Computed values

[Tersoff (force field)] ST12 Ge: bulk modulus = 33 GPa [experimental value: bulk modulus 76 GPa (Ge-III, st12, pressure derivative fixed at 5, compression)]
[DFT (PBEsol)] YP2 (space group P6/mmm): bulk modulus = 98 GPa
[DFT (PBE)] RuCoAl2 (space group P4/mmm): bulk modulus = 188 GPa
[DFT (PBEsol)] Mg3Sc (space group Pm-3m): bulk modulus = 45 GPa
[DFT (PBE)] rock-salt TaC (space group Fm-3m): bulk modulus = 326 GPa [experimental value: bulk modulus 330 GPa (298 K, isothermal)]
[SevenNet-0 (machine-learned potential)] HgZnIn4O8 (space group F-43m): bulk modulus = 126 GPa
[MACE-MPA-0 (machine-learned potential)] InGa5P5Sb (space group P3m1): bulk modulus = 67 GPa
[PET-OMAD-S (machine-learned potential)] ordered Ge0.1Si0.9 (space group R3m): bulk modulus = 86 GPa
[DFT (r2SCAN)] In5P3Bi2 (space group I-4m2): bulk modulus = 52 GPa
[DFT (PBE)] Na2CdPb (space group F-43m): bulk modulus = 23 GPa
[DFT (PBEsol)] TiTaRu2 (space group P4/mmm): bulk modulus = 251 GPa
[DFT (PBEsol)] In2AlPSb2 (space group I-4m2): bulk modulus = 53 GPa
[DFT (LDA)] antiperovskite Sc3InN (space group Pm-3m): bulk modulus = 124 GPa
[DFT (LDA)] ordered Ga0.5Al0.5Sb0.5As0.5 (space group R3m): bulk modulus = 64 GPa
[SevenNet-l3i5+D3(BJ) (machine-learned potential)] Sc2InAlO6 (space group P-6m2): bulk modulus = 175 GPa
[rigid-ion Morse (force field)] ordered Mg0.6Zn0.4O (space group R-3m): bulk modulus = 177 GPa
[SevenNet-l3i5 (machine-learned potential)] Ga2CO (space group R3m): bulk modulus = 131 GPa
[DFT (PBE)] CdSc2O4 (space group Fd-3m), on the lattice of CdIn2O4: bulk modulus = 97 GPa
[PBEsol+D3(BJ)] metacinnabar (HgS): bulk modulus = 66 GPa [experimental value: HgS (cinnabar, P3121): bulk modulus 19.4 GPa (powder, compressibility data)]
[SevenNet-l3i5 (machine-learned potential)] LiAgB2C2 (space group P-3m1) (remark: doubtful: it relaxed to a cell whose proportions differ from the given one's by over 8%): bulk modulus = 145 GPa
[DFT (r2SCAN)] ordered AgIn0.5Ga0.5S2 (space group I-4): bulk modulus = 63 GPa
[PET-OMAD-S (machine-learned potential)] ordered Na0.5Li0.5Ge (space group C2): bulk modulus = 32 GPa
[DFT (r2SCAN)] GaBP2 (space group P-4m2): bulk modulus = 120 GPa
[optB86b-vdW] zinc-blende AlSb: bulk modulus = 52 GPa [experimental value: bulk modulus 59.3 GPa (single crystal, 300 K)]
[SevenNet-0 (machine-learned potential)] YScAl2N4 (space group P2/m): bulk modulus = 227 GPa
[DFT (PBEsol)] TiCrC2 (space group P4/mmm) (remark: doubtful): bulk modulus = 303 GPa
[PET-MAD-S 1.6 (machine-learned potential)] PbSi5C6 (space group P3m1): bulk modulus = 186 GPa
[PET-OMAD-S (machine-learned potential)] ordered InAs0.4Sb0.6 (space group R3m): bulk modulus = 46 GPa
[PET-OMat-S (machine-learned potential)] BaTiO3 (space group Pm-3m), on the lattice of BaTaO3: bulk modulus = 117 GPa [experimental value: unstrained BaTiO3 (cubic perovskite, Pm-3m): bulk modulus 200 GPa]
[SevenNet-l3i5 (machine-learned potential)] HfZrTiN3 (space group P3m1): bulk modulus = 255 GPa
[MACE-MPA-0 (machine-learned potential)] HgMnTe2 (space group Cm): bulk modulus = 43 GPa
[PET-MAD-S 1.6 (machine-learned potential)] ordered Ge0.125Si0.875 (space group I-42m): bulk modulus = 85 GPa